Computed values

formula & symmetry & system & functional & remark & result & observed \\
\hline
Lu & P63/mmc & - & GGA-PBEsol & - & lattice parameter a 3.446 Å; lattice parameter c 5.355 Å; crystallographic density D$_x$ 10.55 g/cm^3; ⟨d$_{NN}$⟩ 3.336 Å & a = 3.505, c = 5.553 Å (hexagonal), density 9.85 g/cm³ (hcp, 293 K) \\
MgSeTe$_2$Zn$_2$ & Cm, no. 8 & - & MACE-MPA-0 (machine-learned potential) & - & E$_{form}$ -0.69 eV/atom & - \\
indium monosulfide (InS) & P6$_3$mc, no. 186 & - & DFT-LDA & - & CBM effective mass 0.11 m_e & InS (orthorhombic, Pnnm): electron mass 0.4 m_e \\
scandium phosphate (ScPO$_4$) & I-4, no. 82 & - & GGA-PBE & without LO-TO splitting & highest Γ-point phonon frequency 1057 cm-1 & - \\
KO$_6$Sn$_2$Y & Amm2, no. 38 & relaxed from orthorhombic Amm2 & WC & - & calculated E$_{gap}$ 1.45 eV & - \\
tetrataenite (FeNi) & - & (001) biaxial strain, ε = +2% & AM05 & - & lowest Γ-point phonon frequency excluding acoustic modes (imaginary reported as negative) 232.9 cm-1 & - \\
B1 magnesium sulfide & - & pressurized to 2.5 GPa & GGA-PBE & - & static ε$_r$ 14.3 & MgS (rock salt, Fm-3m) at ambient pressure: static permittivity 11 \\
Na$_3$S$_3$SbSe & R3m, no. 160 & (0001) biaxial strain, ε = -0.75% & r²SCAN & - & lattice parameter a 10.00 Å; lattice parameter c 6.601 Å; crystallographic density D$_x$ 3.187 g/cm^3; ⟨d$_{NN}$⟩ 2.577 Å; shortest bond length from S to its first coordination sphere 2.339 Å; maximum distance from S to its first-shell neighbors 2.339 Å & - \\
sodium ferrite (NaFeO$_2$) & C2/m, no. 12 & +1% uniaxial strain parallel to [001] & GGA-PBEsol & - & lattice parameter a 5.323 Å; cell parameter along the b axis 2.950 Å; lattice parameter c 5.642 Å; crystallographic density D$_x$ 4.399 g/cm^3; ⟨d$_{NN}$⟩ 2.091 Å; shortest bond length from Na to its first coordination sphere 2.355 Å & unstrained NaFeO2 (phase not stated): density 4.05 g/cm³ \\
cesium dichloroiodide (CsICl$_2$) & R-3m, no. 166 & - & RPBE & doubtful: it relaxed to a cell whose proportions differ from the given one's by over 8% & E$_{form}$ -1.12 eV/atom & formation enthalpy -511 kJ/mol, or -1.324 eV/atom (powder, reaction calorimetry with aqueous silver nitrate) \\
defect chalcopyrite ZnGa2S4 & I-4 & - & GGA-PBEsol & without LO-TO splitting & highest Γ-point phonon frequency 362 cm-1 & - \\
tin dioxide (SnO$_2$) & C2, no. 5 & (001) biaxial strain, ε = -2% & GGA-PBEsol & - & cell volume per atom 26.4 Å3/atom & unstrained SnO2 (P42/mnm): volume 11.92 Å³/atom (diffraction) \\
Al$_3$AsPSb & P3m1, no. 156 & - & PET-OMAD-S+D3(BJ) (machine-learned potential) & - & E$_{form}$ -0.25 eV/atom & - \\
CoIr$_2$RuSi$_4$ & Pm, no. 6 & pressurized to 12 GPa & PET-OMat-S (machine-learned potential) & - & cell volume per atom 12.8 Å3/atom & - \\
Al$_4$SSe$_2$Te & P31m, no. 157 & - & PBE+D3(BJ) & - & crystallographic density D$_x$ 3.477 g/cm^3; ⟨d$_{NN}$⟩ 2.431 Å; lattice parameter a 6.511 Å; lattice parameter c 16.61 Å & - \\
rhodium dioxide (RhO$_2$) & - & freestanding sheet & GGA-PBE & - & electron work function 7.24 eV & - \\
Mn2SSe & R-3m & +4.5% biaxial strain in the (0001) plane & r²SCAN & - & calculated direct band gap 2.161 eV & - \\
Na4SSe & P4/mmm & - & GGA-PBEsol & - & cell volume per atom 24.3 Å3/atom & - \\
O$_5$Pb$_3$Zr & I4/mcm, no. 140 & pressurized to 3 GPa & PBE0@PBE & - & calculated direct band gap 3.256 eV & - \\
HgZnS2 & P3m1 & - & GGA-PBEsol & - & lowest Γ-point phonon frequency excluding acoustic modes (imaginary reported as negative) 19.65 cm-1 & - \\
Sn3GeO8 & Pmmm & - & GGA-PBE & - & calculated direct band gap 0.448 eV & - \\
AlBiO$_6$Sc$_2$ & R3, no. 146 & lattice fixed to that of Sc$_2$InAlO$_6$ & r²SCAN & - & CBM effective mass 0.80 m_e & - \\
barium monosilicide (BaSi) & Cmcm, no. 63 & pressurized to 0.5 GPa & GGA-PBEsol & - & density of states within about 0.2 eV of the Fermi energy 0.334 states/eV per atom & - \\
B$_4$NbZr & P6/mmm, no. 191 & lattice fixed to that of TiNbB$_4$ & PET-OMAD-S (machine-learned potential) & - & C44 322.8 GPa; Hill-averaged Poisson ratio 0.192; polycrystalline P-wave velocity 9.737 km s⁻¹; transverse wave speed c$_T$ in a polycrystalline solid 6.014 km s⁻¹; Θ$_D$ (elastic) 959.2 K & - \\
FeMnNi$_9$Pt & Amm2, no. 38 & (001) biaxial strain, ε = +2.4% & GGA-PBEsol & doubtful & density of states within about 0.4 eV of the Fermi energy 1.175 states/eV per atom; spin polarisation in the vicinity of the Fermi level -39.34 %; total energy per atom referenced to zero strain 14.79 meV per atom & - \\
Al$_2$GaInO$_6$ & Cm, no. 8 & - & GGA-PBE & - & lattice parameter a 12.24 Å; cell parameter along the b axis 3.055 Å; lattice parameter c 6.070 Å; crystallographic density D$_x$ 5.070 g/cm^3; ⟨d$_{NN}$⟩ 1.891 Å; angle β between the conventional lattice vectors a and c 105.1 deg & - \\
C$_2$Ge$_2$Si$_3$Zr & R3m, no. 160 & pressurized to 8 GPa & GGA-PBEsol & - & lattice parameter a 3.007 Å; lattice parameter c 42.88 Å; crystallographic density D$_x$ 5.114 g/cm^3; ⟨d$_{NN}$⟩ 2.097 Å; shortest bond length from Si to its first coordination sphere 1.821 Å; maximum distance from Si to its first-shell neighbors 2.616 Å & - \\
rock-salt lead telluride & Fm-3m, no. 225 & -1% uniaxial strain parallel to [001] & revPBE & - & total energy per atom referenced to zero strain 1.109 meV per atom; σ (uniaxial, tension positive) -1.007 GPa & - \\
AlCoGaPd & P4mm, no. 99 & pressurized to 4 GPa & GGA-PBEsol & - & net spin moment 0.11 Bohr magnetons per atom & - \\
Se$_3$Sn$_2$Te & Pmn2$_1$, no. 31 & - & PBE+D3(BJ) & - & E$_{form}$ -0.18 eV/atom & - \\
copper antimony disulfide (CuSbS$_2$) & R-3m, no. 166 & - & PET-OMat-S (machine-learned potential) & - & cell volume per atom 19.0 Å3/atom & CuSbS2 (Pnma): volume 20.69 Å³/atom (diffraction) \\
Al$_2$B$_3$N$_5$ & C2, no. 5 & +3% (001) biaxial strain, out-of-plane dimension fixed & GGA-PBEsol & - & CBM effective mass 0.40 m_e & - \\